Crystal  Symmetry  System  Theory  Remark  Calculated electronic band gap [eV]  experiment
hexagonal WReS2Se2  #187  -  SCAN  -  0.0  -
monoclinic MoSeTe  #6  under uniaxial strain of +0.5% in the [001] direction  HSE06@PBE  -  1.2  -
tetragonal YGaAl2N4  #111  cell parameters taken from InGaAl2N4  DFT-LDA  -  2.2  -
orthorhombic GaVO4  #65  -  PBE+U  -  0.8  -
tetragonal Ti2S2Te  #109  cell parameters taken from Ga2S2Te  DFT (PBE)  -  0.0  -
hexagonal WMoS4  #187  (0001) biaxial strain, ε = +2.25%  GFN1-xTB (tight binding)  doubtful: it relaxed to a cell whose proportions differ from the given one's by over 8%  0.5  unstrained WMoS4 (alloy, P63/mmc): band gap 1.4 eV (photoluminescence at ambient conditions)
trigonal Y2InN3  #164  at 15 GPa  PBE+D3(BJ)-ATM  -  1.3  -
Sn2S3Se  -  2D form  WC  -  1.1  -
trigonal NbZrSnO6  #156  -  MS2  -  0.0  -
Sr2ZrRuO6  P4/mmm  -0.5% uniaxial strain along [001]  DFT (PBEsol)  -  0.0  -
wurtzite-derived ZnSiN2  -  -  DFT (PBEsol)  -  3.2  -
tetragonal Co9PtNi2  #123  (001) plane strained biaxially by +4.5%, remaining dimensions unchanged  DFT (PBEsol)  -  0.0  -